Computed values

[DFT-PBEsol] YInAlN3 in P3m1, -1% equibiaxial strain in (0001): volume = 11.6 Å³/atom
[DFT (LDA)] HfCl4 in P2/c: volume = 23.3 Å³/atom; vs observed: volume = 27.35 Å³/atom (diffraction)